Computed values

* Na2Ti7Mn2O19 (C2/m): DFT-r2SCAN largest local magnetic moment (spin contribution) 2.820 μB
* SrBiFeMnO$_{6}$ (R3, no. 146): TPSS largest local magnetic moment (spin contribution) 3.852 μB
* BeCo2O4 (Fd-3m): DFT-r2SCAN largest local magnetic moment (spin contribution) 0.000 μB
* Cd2MnS3 (Imm2): LDA+U largest local magnetic moment (spin contribution) 4.446 μB
* V$_{4}$Cr$_{2}$O$_{9}$F$_{3}$ (Amm2, no. 38): PBE+U largest local magnetic moment (spin contribution) 2.980 μB
* β-Mn$_{2}$V$_{2}$O$_{7}$ (C2/m, no. 12), +1% biaxial strain in the (100) plane: DFT-r2SCAN largest local magnetic moment (spin contribution) 4.369 μB, ΔE vs. the undeformed cell 1.207 meV atom⁻¹, mean biaxial stress (tension positive) 1.656 GPa [expt.: unstrained Mn2V2O7 (alpha, triclinic, P-1): ordered moment 5.19 μB (single crystal, for Mn, 4 K, single-crystal neutron diffraction refinement)]
* Pb2NiMoO6 (Fm-3m): DFT-PBEsol largest local magnetic moment (spin contribution) 1.585 μB
* ZnFeC2O6 (R-3): r2SCAN+rVV10 largest local magnetic moment (spin contribution) 3.471 μB